Computed values

| Formula | Space group | Case | experiment | Theory | Remark | Result |
|---|---|---|---|---|---|---|
| trigonal CrMnSe₂ | P3̄m1 | pressure: 2.5 GPa | - | DFT-LDA | not the ground state; doubtful: it relaxed to a cell whose proportions differ from the given one's by over 8% | magnetic moment per atom 0.60 μB/atom |
| V2Co3Cu3 | C2/m | - | - | PET-OMat-S (machine-learned potential) | - | atomic volume 11.5 Å3/atom |
| cubic Al₂CoTi | Fm3̄m | - | - | r2SCAN meta-GGA | - | density of states within about 0.2 eV of the Fermi energy 0.783 states/eV per atom; Fermi velocity averaged over the Fermi surface 2.673 10⁵ m/s; spin polarization ratio near the Fermi energy 53.89 %; largest atomic spin magnetic moment 0.825 μ_B |
| monoclinic MnPS₃ (manganese phosphorus trisulfide) | C2/m | +0.5% biaxial strain parallel to (001) | unstrained MnPS3 (C2/m): optical gap = 2.94 eV (with localised transitions between d levels at lower energies, at 5 K) | rev-vdW-DF2 | - | calculated direct band gap 1.068 eV |
| orthorhombic KNbO₃ (potassium niobate) | Amm2 | strained +3% in shear between [001] and [010] | - | revPBE | - | E(ε) − E(0) 0.202 meV per atom; shear component of the stress tensor 0.235 GPa |
| Zr2P2ClBr | - | sheet, +1% biaxial strain in its plane | - | GGA-PBEsol | doubtful | ionization potential 4.25 eV |
| NbAlBi | Cc | - | - | PET-OMat-S (machine-learned potential) | without LO-TO splitting | highest optical phonon frequency at Γ 301 1/cm |
| tetragonal Ca₂GaO₆Sb | P4/mmm | - | - | HSE06 hybrid DFT | - | calculated VBM–CBM gap 2.51 eV |
| hexagonal AgInNi | P6₃/mmc | - | - | GGA-PBE | - | atomic volume 16.9 Å3/atom |
| trigonal ordered Sn₀.₂₅Si₀.₂₅Ge₀.₅ | P3m1 | pressure: 1.5 GPa | - | DFT-LDA | - | atomic volume 23.2 Å3/atom |
| trigonal Cd₃S₅SeZn₃ | P3m1 | - | - | DFT-LDA | doubtful: it includes the strain energy of another functional's geometry | formation energy from the elements -0.71 eV/atom |
| trigonal Ca₂FP | P3̄m1 | - | - | GGA-PBEsol | - | atomic volume 21.8 Å3/atom |
| W2Se3Te | P3m1 | at 8 GPa | - | rev-vdW-DF2 | - | hole effective mass (harmonic mean over directions) 0.801 mₑ |
| trigonal N₃Nb₂Ta | P3̄m1 | - | - | AM05 | - | density of states within about 0.2 eV of the Fermi energy 0.451 states/eV per atom |
| L12 Cu₃Pd | Pm3̄m | - | - | CHGNet 0.3.0 (machine-learned potential) | - | B_0 142 GPa |
| FeS | R-3m | on the lattice of MnS | - | GGA-PBEsol | - | magnetic moment per atom 0.00 μB/atom |